Computed values

| Crystal | Symmetry | System | Method | Result | lab value |
|---|---|---|---|---|---|
| hexagonal ZnSe | P6₃/mmc | - | mTASK | calculated direct band gap 1.221 eV | ZnSe (F-43m): band gap 2.7 eV (p-type) |
| trigonal CsKTeSe | P3m1 | - | rSCAN | calculated direct band gap 1.171 eV | - |
| trigonal InAl₃B₂N₆ | P3m1 | at 10 GPa | PBE0 | calculated direct band gap 2.931 eV | - |
| trigonal Ti₃Br₂Cl₄ | P3m1 | lattice fixed to that of Zr₃Br₂Cl₄ | HSEsol | calculated direct band gap 0.538 eV | - |
| InB3N2P2 | Pmm2 | +3% biaxial strain in the (010) plane, other dimensions held | GW (G0W0 from HSE06) | calculated direct band gap 0.925 eV; median ħω of optical transitions 2.913 eV | - |
| SnAs | C2/m | - | SCAN | calculated direct band gap 0.183 eV | - |
| Ga7N2P5 | I-4m2 | +2.25% uniaxial strain along [001], other dimensions held | HSE06 hybrid DFT | calculated direct band gap 1.091 eV | - |
| half-Heusler TiNiPb | - | - | LDA (VWN) | calculated direct band gap 1.121 eV | - |
| rhombohedral SnSc₆Te₁₀ | R3̄m | - | HSE06+D3(BJ) | calculated direct band gap 1.332 eV | - |
| tetragonal SbOBr | P4/nmm | (001) in-plane biaxial strain of +4.5% | HSE12 | calculated direct band gap 2.714 eV; directional harmonic mean hole mass ⟨1/mh*⟩⁻¹ 0.793 mₑ | - |
| triclinic C₇H₆N₄Se₃ | P1̄ | - | HSE12s | calculated direct band gap 2.496 eV | - |
| monoclinic Ba₂CaMoO₆ | C2/m | - | HSE06 hybrid DFT | calculated direct band gap 3.645 eV | - |
| trigonal Hf₄SnS₇Se₃ | P3m1 | - | r2SCAN+D3(BJ) | calculated direct band gap 1.642 eV | - |
| Cs2LuScTe4 | R-3m | - | DFT (PBEsol) | calculated direct band gap 1.335 eV | - |
| AlN | F-43m | at 12 GPa | DD-PBE0 | calculated direct band gap 6.559 eV | AlN (F-43m): smallest direct gap 5.93 eV (film, spectroscopic ellipsometry) |
| monoclinic C₂H₆N₄Se₂ | P2₁/c | - | RS-DDH | calculated direct band gap 2.958 eV | - |
| rhombohedral Be₂BO₃H | R3̄c | (0001) in-plane biaxial strain of +1.5% | r2SCAN meta-GGA | calculated direct band gap 6.644 eV | - |
| tetragonal WO₃ | P4/nmm | - | r2SCAN50 | calculated direct band gap 4.727 eV | WO3 (P21/c): smallest direct gap 3.5 eV (direct optical gap, photoelectrochemical) |
| triclinic Nb₂O₅ | P1̄ | - | AK13 | calculated direct band gap 3.420 eV | Nb2O5 (orthorhombic, Pbam): band gap 3.5 eV |
| YBrClI | P-1 | - | DFT-LDA | calculated direct band gap 2.459 eV | - |
| trigonal Bi₂Se₃ | P31c | - | revM06 | calculated direct band gap 2.530 eV | Bi2Se3 (tetradymite, R-3m): band gap 0.27 eV (298 K) |
| tetragonal Cu₂CdSnTe₄ | I4̄2m | under uniaxial strain of +1.5% in the [100] direction | HSE06 hybrid DFT | calculated direct band gap 0.633 eV | - |
| trigonal In₄Al₂P₅As | P3m1 | - | evGW@r2SCAN | calculated direct band gap 1.683 eV | - |
| tetragonal CuAgHgSnTe₄ | I4̄ | (001) in-plane biaxial strain of +0.75% | HSE06 hybrid DFT | calculated direct band gap 0.216 eV | - |
| tetragonal Cs₃Ag₂I | P4/mmm | under uniaxial strain of -3% in the [100] direction | N12-SX | calculated direct band gap 1.279 eV | - |
| trigonal InCuTiCl₆ | P312 | (0001) in-plane biaxial strain of -1.5% | r2SCAN0 | calculated direct band gap 2.377 eV | - |
| tetragonal K₂GaH₅ | P4/mmm | - | DSH | calculated direct band gap 3.835 eV | - |
| cubic Na₃SbTe₄ | I4̄3m | - | HSE06 hybrid DFT | calculated direct band gap 0.199 eV | - |
| AlB5N6 | P3m1 | -1.2% biaxial strain in the (10-10) plane | GW (G0W0 from PBE) | calculated direct band gap 6.557 eV | - |
| cubic NaPbHfNbO₆ | F4̄3m | - | HSE06@PBE | calculated direct band gap 4.525 eV | - |
| BaSrNb4O12 | P2/m | +1.2% biaxial strain in the (100) plane | HSE06 hybrid DFT | calculated direct band gap 4.484 eV | unstrained Ba0.5Sr0.5Nb2O6 (alloy, P4bm): smallest direct gap 4.4 eV (photoelectrolysis quantum efficiency) |
| Ba5BiAsO2 | Cm | - | PBE0 | calculated direct band gap 2.349 eV | - |